Within PET-OMat-S (machine-learned potential), Al4Pb in I4/m, no. 87 is found to have a ΔEf of 0.2 eV atom⁻¹.
Within HISS, Au2Br3Cl in Pm, no. 6 (at a pressure of 2 GPa) (remark: doubtful: the run may have ended in a false, metastable or unconverged electronic or spin state) is found to have a calculated band gap of 0.0 eV.
In3AlAsP3 in Pmm2 was studied in PBEsol (remark: without LO-TO splitting), where its maximum zone-center phonon frequency (no LO-TO splitting) equals 401 1/cm.
KFe2IO6 in R3, no. 146 was studied in r2SCAN+rVV10, where its total magnetic moment per atom equals 0.0 Bohr magnetons per atom.
TaCu2Al3 in P4/mmm was studied in r2SCAN, where its mean density of states in a window of roughly ±0.2 eV centred on EF equals 0.347 states/eV per atom, its intraband plasma frequency ωp (isotropic average) equals 5.016 eV, its free-carrier plasma energy in the ab plane equals 5.231 eV, its ħω_p,c equals 4.555 eV, its mean ρ0 × λ over crystal directions equals 13.29 10⁻¹⁶ Ω m² and its product of resistivity and electron mean free path in the ab plane equals 12.32 10⁻¹⁶ Ω m².
Within PBEsol, Ag3NbSe2Te2 in Cmm2, no. 35 is found to have a polycrystalline shear wave velocity of 1.468 km/s and a θD from elastic constants of 157.7 K.
Within r2SCAN, Ag3PS4 in P-43m, no. 215 is found to have a directionally averaged hole effective mass (harmonic mean) of 0.774 m_0.
KVI3 in P63/mmc was studied in PBEsol (remark: not the ground state), where its frequency of the lowest Γ-point optical mode (negative values denote imaginary frequencies) equals -28.42 1/cm.
Sr3CaS3O in P4/mmm was studied in PBEsol, where its me* equals 0.42 m_0.
Experimentally, BaZrF6 (Cmme) has a volume of 15.02 Å³/atom (293 K, diffraction). β-BaZrF6 was studied in PBEsol, where its atomic volume equals 15 Å³ per atom.
Within r2SCAN, Ni2Si in Fm-3m (on the lattice of Ir2Si) is found to have a total magnetic moment per atom of 0.1 Bohr magnetons per atom.
α-GeTe was studied in GLLB-SC, where its calculated lowest direct band-gap energy E_dir equals 1.130 eV.
Within HSE06+BSE, KCuCl2 in I-42d, no. 122 (-0.75% (001) biaxial strain) is found to have a binding energy of the lowest Q = 0 exciton of 0.693 eV and an energy of the lowest optically active exciton of 2.393 eV.
Within PET-OMat-S+D3(BJ) (machine-learned potential), Hg2Cd2Se2TeS in P1, no. 1 (remark: without LO-TO splitting) is found to have a maximum zone-center phonon frequency (no LO-TO splitting) of 258 1/cm.
Within r2SCAN, CaCu2Sn2 in C2/m, no. 12 (-1% strain applied along the [001] axis) is found to have a mean density of states in a window of roughly ±0.2 eV centred on EF of 0.359 states/eV per atom, an E_strained − E_unstrained of 0.646 meV per atom and a uniaxial normal stress (compression negative) of -0.979 GPa.
Cs2KAl3Bi3H3 in R3 was studied in SevenNet-l3i5 (machine-learned potential), where its Hill shear modulus equals 7.04 GPa, its polycrystalline Young's modulus (Hill) equals 17.96 GPa, its highest phonon frequency at q = 0 for the cell used in the calculation equals 1345 1/cm, its mixing energy relative to CsAlBiH and KAlBiH in the P3m1 structure equals 2.603 meV per atom, its Poisson's ratio from the Hill-averaged bulk and shear moduli equals 0.276 and its polycrystalline P-wave velocity equals 2.205 km/s.
InBPAs in P3m1, no. 156 was studied in LDA (remark: without LO-TO splitting), where its maximum zone-center phonon frequency (no LO-TO splitting) equals 702 1/cm.
cubic perovskite SrSiO3 (+3% strain applied along the [110] axis) was studied in HSE06, where its calculated lowest direct band-gap energy E_dir equals 4.911 eV.
Within PBEsol+DMFT, TiNiCuAl in F-43m, no. 216 (at a pressure of 8 GPa) is found to have a largest screened d-shell local moment in the paramagnetic phase of 0.111 μ_B, a largest instantaneous d-shell moment m_inst of 1.631 μ_B and a quasiparticle mass renormalization of 1.179.
Within r2SCAN, HfNbSi2O7 in C2, no. 5 is found to have an atomic volume of 12 Å³ per atom.
Within PBEsol, SrYAgSe3 in Cmcm, no. 63 is found to have a ΔEf of -1.5 eV atom⁻¹.
In3P2As in P-3m1, no. 164 (+0.5% strain applied along the [0001] axis) was studied in r2SCAN, where its mean lateral strain ε_lat equals -0.154 %.
HfSn2S6 in R-3, no. 148 (at a pressure of 2 GPa) was studied in r2SCAN+D3(BJ), where its atomic volume equals 22 Å³ per atom.
white tin (Sn) was studied in WC+SOC, where its mean density of states in a window of roughly ±0.2 eV centred on EF equals 0.488 states/eV per atom and its average Fermi velocity equals 12.24 10⁵ m/s.
Hf2TeSe3 in Cm, no. 8 was studied in r2SCAN+D3(BJ), where its ρ_calc equals 7.436 g cm⁻³, its average distance from each atom to its closest neighbor equals 2.699 angstrom, its unit-cell edge length a equals 14.44 angstrom, its b-axis length equals 3.806 angstrom, its unit-cell parameter c equals 6.588 angstrom and its conventional unit cell angle β equals 117.1 °.
Within OFR2, Mg2Si2PAs3 in C2, no. 5 is found to have an atomic volume of 22 Å³ per atom.
Within r2SCAN+SOC, V2IrC in R3m, no. 160 (+1% [11-20] uniaxial strain, lateral dimensions fixed) is found to have a calculated band gap of 0.0 eV.
Cu2GaBTe4 in I-4, no. 82 was studied in r2SCAN, where its directionally averaged hole effective mass (harmonic mean) equals 0.266 m_0 and its highest phonon frequency at q = 0 for the cell used in the calculation equals 481.1 1/cm.
Sr2MgAlIn2 in Cm, no. 8 (+2.25% strain applied along the [010] axis) was studied in HSE06, where its frequency of the lowest Γ-point optical mode (negative values denote imaginary frequencies) equals 66.95 1/cm.
Within PBEsol, Nb7Pt in P4/mmm, no. 123 is found to have a frequency of the lowest Γ-point optical mode (negative values denote imaginary frequencies) of 104.7 1/cm.
Within PET-OMat-S (machine-learned potential), ThSi2-type YSi2 (-3% strain applied along the [100] axis) is found to have a frequency of the lowest Γ-point optical mode (negative values denote imaginary frequencies) of 86.57 1/cm.
Within vdW-DF-C09, Sr2Ag in Pnnm, no. 58 is found to have a frequency of the lowest Γ-point optical mode (negative values denote imaginary frequencies) of 31.95 1/cm.